Calculated properties

When CaMn2O4 (Pbcm) is measured, the volume is 10.89 Å³/atom (293 K, diffraction). DFT (r2SCAN) predicts that orthorhombic CaMn2O4 (Fdd2) has a volume of 11.8 Å³/atom.
DFT-PBE predicts that cubic LiTi2Al (Fm-3m) has a volume of 16.0 Å³/atom.
HSEsol predicts that KAlS2 (C2/c) has a calculated band gap of 4.45 eV.
DFT (r2SCAN) gives tetragonal Cu2ZnTiSe4 (I-42m) a density of 5.26 g/cm³ and a cohesive energy of 3.72 eV/atom.
DFT (r2SCAN) predicts that V2Mn2Fe5Al4 (Cmcm) has an energy of formation of -0.22 eV/atom.
DFT (r2SCAN) predicts that La2CrMoO6 (P21/c) has a density of 6.93 g/cm³, an energy above competing phases of 47 meV/atom and a cohesive energy of 6.39 eV/atom.
DFT-PBE gives tetragonal Cu2Be3S5 (I-4m2) a bulk modulus of 88 GPa.
r2SCAN+rVV10 gives Cs3SbSe3 (P213) an energy of formation of -1.16 eV/atom.
hybrid DFT (HSE06) gives orthorhombic BaSrHf2O6 (Imm2) an energy of formation of -3.45 eV/atom.
DFT-PBE gives orthorhombic Cs2CrSe2 (Cmcm) an energy of formation of -0.78 eV/atom.
r2SCAN+rVV10 predicts that Mn2Cu5GeAs2 (I4/mmm) has a density of 7.88 g/cm³, a cohesive energy of 3.91 eV/atom and a states at Fermi level of 0.213 per eV per atom.
DFT (r2SCAN) gives Re2SiP2 (P-4c2) (no spin) a density of 10.91 g/cm³ and a cohesive energy of 5.59 eV/atom.
hybrid DFT (HSE06) gives tetragonal InPaF8 (P-4) a calculated least direct gap of 6.40 eV.
rev-vdW-DF2 predicts that rhombohedral Cu5Te2 (R-3m) has a net moment of 0.00 μB/atom.
DFT (r2SCAN) predicts that K3CuO2 (P42/mnm) (no spin) has a volume of 20.9 Å³/atom.
As measured, LiBiF4 (I41/a) has a volume of 13.25 Å³/atom (diffraction). hybrid DFT (HSE06) predicts that orthorhombic LiBiF4 (Pmmn) has a volume of 13.4 Å³/atom.
r2SCAN+rVV10 predicts that trigonal Rb2MgNiCl6 (P-3m1) has a largest atomic moment of 1.56 μB, a magnetisation of 0.00 T and a lead of parallel spins over the best other order of -103 meV per magnetic atom.
DFT (r2SCAN) gives orthorhombic NpAlB4 (Pbam) (remark: the magnetic order is undecided) a largest atomic moment of 3.09 μB, a magnetisation of 0.00 T, a size of the spin polarisation at Fermi level of 0.0 % and a lead of parallel spins over the best other order of -24 meV per magnetic atom.
HSEsol gives tetragonal LiAgSnTe2 (P4/nmm) a calculated least direct gap of 0.53 eV, a density of 6.36 g/cm³ and an energy above competing phases of 19 meV/atom.
r2SCAN+U+rVV10 gives Fe2MoI6 (P-1) a calculated least direct gap of 1.41 eV.
DFT (r2SCAN) gives cubic SrRhAs (P213) a calculated band gap of 0.00 eV.
DFT-PBEsol gives La3S4 (I-43d) a net moment of 0.00 μB/atom.
r2SCAN+rVV10 predicts that trigonal Hf5HgF2 (P3m1) has a volume of 18.7 Å³/atom.
hybrid DFT (HSE06) predicts that trigonal MnTiI2Cl2 (P-3m1) has a volume of 32.0 Å³/atom.